Calculated properties

compound	space group	case	expt.	method	calculated band gap [eV]
Pd3Si	I-4	-	-	DFT (r2SCAN)	0.00
ScHfNSe2	R-3m, rhombohedral	spin polarisation off	-	r²SCAN+rVV10	1.07
Ba6Bi2O11	P1, triclinic	spin polarisation off	-	DFT (r2SCAN)	2.15
V2O5	Cmcm, orthorhombic	-	V2O5 (Pmmn): optical gap = 2.31 eV (powder, diffuse reflectance)	GW (G0W0 from r²SCAN)	2.95